First-principles data

wurtzite InAs in P63mc, -3% biaxial strain in the (0001) plane; r2SCAN (remark: without LO-TO splitting); highest Γ-point phonon frequency 225 1/cm; vs experiment: InAs (P63mc): highest zone-centre phonon = 217.2 cm⁻¹ (nanostructure, 78 K, Raman scattering)